MACE-MPA-0 (machine-learned potential) gives CoCu4In3 in P3m1 (remark: without LO-TO splitting) a maximum zone-center phonon frequency (no LO-TO splitting) of 220 cm-1.
GGA-PBEsol predicts that Mo2Cr3Fe in R-3m has an electronic DOS in a window of about ±0.2 eV centered on the Fermi energy of 1.465 states/eV per atom.
r²SCAN gives Cs2HgSe2 in C2/m, monoclinic (biaxially strained by -1.2% in the (001) plane) (remark: doubtful) an effective mass of electrons of 0.41 m₀.
GGA-PBEsol predicts that HgIn4P4Te in R3m, rhombohedral has an average volume per atom of 27.0 Å3/atom.
MACE-MPA-0+D3(BJ) (machine-learned potential) predicts that HfZr2S4Se2 in P-3m1, trigonal has a lowest Γ-point phonon frequency excluding acoustic modes (imaginary reported as negative) of 15.48 cm-1.
LAK predicts that Sr3SiO in Pnma, orthorhombic (biaxially strained by +2.4% in the (001) plane) has a calculated smallest valence-to-conduction band gap at the same k-point of 0.771 eV. Experiment gives Sr3SiO (Pnma) an optical gap of 0.84 eV (from a Tauc plot for a direct gap, at room temperature, by diffuse reflectance, on a pressed powder).
GGA-PBEsol gives YInTeSe in R3m, rhombohedral an E_f of -1.12 eV per atom.
MACE-MPA-0 (machine-learned potential) predicts that V8Ta in I4/mmm, tetragonal has an elastic stiffness constant C44 of 14.19 GPa, an isotropic Poisson ratio (VRH) of 0.421, a vL (polycrystal) of 5.149 km/s, a transverse acoustic velocity vT in polycrystalline form of 1.900 km/s and a θD^el of 266.9 K.
GGA-PBEsol predicts that SnHg2Cd3Se6 in C2, monoclinic (cell parameters taken from SnHg2Zn3Se6) has an electronic DOS in a window of about ±0.4 eV centered on the Fermi energy of 0.145 states/eV per atom.
WC gives Pd3Ge in I4/mcm, tetragonal (at 9 gigapascals) a calculated electronic band gap of 0.00 eV.
GGA-PBEsol gives Cu3ZnAl2 in Imma (-3.6% biaxial strain in the (001) plane, other dimensions held) an electronic DOS in a window of about ±0.4 eV centered on the Fermi energy of 0.179 states/eV per atom, a strain energy of 37.82 meV/atom and a mean in-plane stress σ∥ (positive = tensile) of -14.38 GPa.
LDA gives Ta4Ni3 in P6/mmm, hexagonal an E_f of -0.22 eV per atom.